Simulation summary

CuAgLi2H4O4 (space group P2, no. 3), lithium-site magnesium (site 2 of 2), substitution level 1/4
functional: rev-vdW-DF2
substitutional energy: -0.28 eV

Li4PH (space group I41/a)
functional: DFT-PBEsol
εs: 19.6

Sn3SSe5 (space group Cm, no. 8), isolated sheet, N = 2 layers
functional: PBE+D3(BJ)
cleavage energy: 0.36 J/m^2

ordered InSe0.5S0.5 (space group C2/m, no. 12), isolated sheet, 1L
functional: PBE+D3(BJ)
mean NN distance: 2.592 Å
height difference Δz between the highest and lowest atoms: 3.612 Å
a-axis length: 3.980 Å
b: 11.05 Å

SiO2 (space group Pna2_1, no. 33), (100) slab, 5.1 Å thick film
functional: DFT-PBE
electron affinity (EA): 2.76 eV
experiment: SiO2 (amorphous): electron affinity = 0.9 eV (298 K)

InAlPSb (space group P-4m2, no. 115), neutral phosphorus on the antimony site, 32-atom host supercell, chemical potentials taken from the elemental phases
functional: DFT-PBEsol
energy of formation: -0.61 eV

ordered Sn0.25Si0.75 (space group C2/m, no. 12)
functional: DFT-PBEsol
B0: 76 GPa

LiBeP (space group P4/nmm, no. 129)
functional: DFT-PBE
cell volume per atom: 13.1 Å3/atom
experiment: volume = 13.15 Å³/atom (diffraction)

TiMoNi4 (space group C2/m, no. 12), (110) slab, 10.1 Å thick film
functional: DFT-PBE
remark: doubtful: it includes the strain energy of another functional's geometry
surface energy σ: 2.87 J/m^2

KAuS (space group Cmcm, no. 63)
functional: DFT-r2SCAN
formation energy per atom: -0.89 eV per atom

HfSnGe2O8 (space group C2), neutral Ge vacancy (site 1 of 2), 24-atom cell
functional: DFT-r2SCAN
average outward displacement of the defect's nearest neighbors: 0.168 Å
largest displacement of a host atom: 0.209 Å

KCl (space group Immm, no. 71), neutral chlorine vacancy defect, 32-atom simulation cell, -1% equibiaxial strain parallel to (110)
functional: DFT-r2SCAN
net spin magnetic moment per cell: 1 Bohr magnetons
maximum spin magnetic moment on a single atom: 0.017 Bohr magnetons

K2TiF6 (space group P-3m1, no. 164), (10-10) slab, 10.1 Å thick film
functional: DFT-PBE
electron affinity (EA): 2.63 eV

GaAlN2 (space group P3m1), (11-20) surface, 9.5 Å film
functional: DFT-PBE
surface energy σ: 1.90 J/m^2

6H-ZnS (space group P63mc), (10-10) surface, 11.1 Å film
functional: PET-OMAD-S (machine-learned potential)
surface energy σ: 0.86 J/m^2

ZrTa2Nb3N6 (space group Cm, no. 8), neutral nitrogen vacancy defect (next to 3 Nb and 3 Ta), 36-atom host supercell, chemical potentials taken from the elemental phases
functional: DFT-r2SCAN
energy of formation: 2.97 eV